DFT results

Within MACE-MPA-0 (machine-learned potential), Sr2CrReO6 (Fm-3m) is found to have an atomic volume of 12.4 Å³/atom. Ga4Cu (Im-3m) was studied in PBE, where its atomic volume equals 19.3 Å³/atom. Within SevenNet-l3i5 (machine-learned potential), Al5Mg2 (I4/mmm) is found to have an atomic volume of 18.0 Å³/atom. Mg4SnSiO8 (P2/m) (at 12 GPa) was studied in rigid-ion Morse (force field), where its atomic volume equals 9.6 Å³/atom. Experimentally, unstrained NiO (Fm-3m) has a volume of 9.12 Å³/atom (diffraction). Within MACE-MPA-0 (machine-learned potential), NiO (Fm-3m) (+1.6% biaxial strain in the (110) plane) (remark: not the ground state) is found to have an atomic volume of 9.8 Å³/atom. Within rigid-ion Morse (force field), Zn2Mg5O7 (C2/m) (uniaxial [010] strain of +3%) is found to have an atomic volume of 9.5 Å³/atom. Within rev-vdW-DF2, Fe2SSe (P4/nmm) (+3% biaxial strain in the (001) plane) (remark: doubtful) is found to have an atomic volume of 17.4 Å³/atom. Within PBEsol, Cu4NH (P-43m) (+2.4% isotropic strain within the (001) plane) is found to have an atomic volume of 10.7 Å³/atom. Within r²SCAN, Pb2SnTiO6 (R3m) is found to have an atomic volume of 13.1 Å³/atom. Measurements on NiY (Pnma) at ambient pressure find a volume of 20.34 Å³/atom (diffraction). FeB-type NiY (Pnma) (at 5 GPa) was studied in PET-OMAD-S (machine-learned potential), where its atomic volume equals 18.2 Å³/atom. NbGaS4 (P2/m) (-1% isotropic strain within the (100) plane) was studied in PET-OMAD-S+D3(BJ) (machine-learned potential), where its atomic volume equals 17.9 Å³/atom. WHf2TiS5Se3 (Pm) was studied in PBE+D3(BJ), where its atomic volume equals 20.6 Å³/atom.